Computed values

| Compound | Space group | System | Functional | Remark | Result | expt. |
|---|---|---|---|---|---|---|
| TiCr2 | Fd-3m | +1.5% (001) biaxial strain | HSEsol | - | DOS within ~0.2 eV of E_F 0.333 states/eV per atom; E_strained − E_unstrained 4.600 meV/atom; avg. in-plane stress (+ = tension) 4.073 GPa | - |
| In4GaAs5 | Imm2 | -3% uniaxial strain along [100], other dimensions held | DFT-r2SCAN | - | average nearest-neighbor distance ⟨d_NN⟩ 2.542 Å; minimum distance from As to its nearest neighbors 2.447 Å; largest As–ligand distance in the first coordination shell 2.632 Å | - |
| Cu2NiSnO4 | P2/m | - | DFT-PBEsol | - | minimum optical phonon frequency ω_min at the Γ point (imaginary modes negative) 47.79 cm^-1 | - |
| CaHgBr2 | R-3m | - | PET-OMat-S (machine-learned potential) | without LO-TO splitting | ω_max(Γ) 223 cm^-1 | - |
| Sr3SiO | Imma | - | DFT-r2SCAN | - | density 3.983 g/cc; average nearest-neighbor distance ⟨d_NN⟩ 2.669 Å; lattice parameter a 7.106 Å; unit-cell parameter b 10.08 Å; length of lattice vector c 7.148 Å; ⟨d⟩ from the Si site to its 12 NNs 3.572 Å | - |
| ScNbMoGa | P4mm | -0.5% (110) biaxial strain | HISS | - | minimum optical phonon frequency ω_min at the Γ point (imaginary modes negative) 91.19 cm^-1 | - |
| IBrCl2 | P-1 | under 8 GPa | DD-r2SCANH | - | calculated direct band gap 2.512 eV | - |
| AlCu | P6/mmm | under uniaxial strain of -1.2% in the [1-100] direction | DFT-r2SCAN | doubtful: the k-mesh, or the interpolation on it, may be too coarse; without LO-TO splitting | ω_max(Γ) 361 cm^-1 | - |
| Nb2Ta | C2/m | +1% uniaxial strain along [100] | DFT-HSE06 | - | calculated bandgap 0.0 eV | - |
| Pt2B | Pnnm | - | DFT-r2SCAN | - | cell volume per atom 13 A^3/atom | - |
| ZrTa3Ge2 | Fmm2 | - | DFT-r2SCAN | - | resistivity ρ at 300 K 42 μΩ·cm | - |
| GeBi4Te7 | P-3m1 | - | optB86b-vdW | - | calculated bandgap 0.5 eV | band gap = 0.21 eV (powder, temperature dependence of resistivity in the intrinsic region) |
| Si2Ge3C | Imm2 | under 20 GPa | MS-B86bl | - | cell volume per atom 16 A^3/atom | - |
| TaAu2 | P6/mmm | - | DFT (LDA) | - | DOS within ~0.4 eV of E_F 0.305 states/eV per atom; highest zone-center phonon frequency of the computed cell 200.9 cm^-1 | - |
| D022 vanadium trialuminide | I4/mmm | - | vdW-DF-cx | - | DOS within ~0.2 eV of E_F 0.249 states/eV per atom; average Fermi velocity 2.004 10⁵ m/s | - |
| TiPdSi2 | Pmn21 | - | rSCAN | doubtful: it includes the strain energy of another functional's geometry | enthalpy of formation -0.5 eV atom⁻¹ | - |